First-principles data

With DFT-HSE06, we obtain for PdCo$_{2}$Sn$_{4}$ (space group C2/m) a formation enthalpy of -0.05 eV atom⁻¹.

Calculations on MgPdPtGe$_{2}$ (space group I-4m2) with DFT-HSE06 yield a density of states within about 0.2 eV of the Fermi energy of 0.325 states/eV per atom.

With MACE-MPA-0 (machine-learned potential), we obtain for U$_{2}$BiN$_{2}$ (space group I4/mmm) (+0.8% biaxial strain in the (001) plane) a total energy per atom referenced to zero strain of 1.394 meV atom⁻¹ and a direction-averaged in-plane stress σ$_{ip}$ (positive for tension) of 1.449 GPa.

Experiment gives V2O3 (R-3c) a volume of 9.91 Å³/atom (diffraction). Calculations on corundum-type V$_{2}$O$_{3}$ (space group R-3c) with DFT-PBEsol (remark: doubtful) yield a V/N of 9.4 Å^3/atom.

With DFT-r2SCAN, we obtain for Zr$_{3}$Pt$_{4}$Ge$_{4}$ (space group Immm) (on the lattice of Zr3Ni4Ge4) a density of states within about 0.4 eV of the Fermi energy of 0.252 states/eV per atom.

Calculations on C$_{3}$H$_{9}$ClSn (space group P2$_{1}$/m) with rVV10 (remark: doubtful) yield a hole conductivity effective mass (directional harmonic mean) of 2.851 m_0.

Calculations on YTaS4 (space group P2/m) with r2SCAN+D3(BJ)+SOC (remark: doubtful) yield an electron band mass of 0.43 m_0.

Calculations on Mn$_{5}$Tl$_{2}$Al (space group I4/mmm) with DFT-PBEsol (remark: not the ground state) yield a V/N of 14.4 Å^3/atom.